First-principles data

formula	space group	system	theory	volume [Å³ per atom]	experiment
Nb₂Te₅ (niobium telluride)	P2₁/m	-	r2SCAN+rVV10	27.3	-
YSbSe	P4/nmm	-	r²SCAN	25.4	-
BaCoPtO₄ (barium cobalt platinum oxide)	P4/mbm	-	r2SCAN+U	17.1	-
Sc₇Pd₃H₅ (scandium palladium hydride)	P6₃mc	-	r²SCAN	14.8	-
tungsten diboride (WB₂)	Cmcm	-	GGA-PBEsol	9.3	WB2 (P6/mmm): volume 8.03 Å³/atom (diffraction)
yttrium sesquibromide (Y₂Br₃)	C2/m	-	r2SCAN+rVV10	29.5	-
NdPd2Sb	P63/mcm	no spin	r2SCAN+rVV10	20.7	-
silicon oxide phosphate (Si₅O(PO₄)₆)	R3̄	-	r²SCAN	12.0	-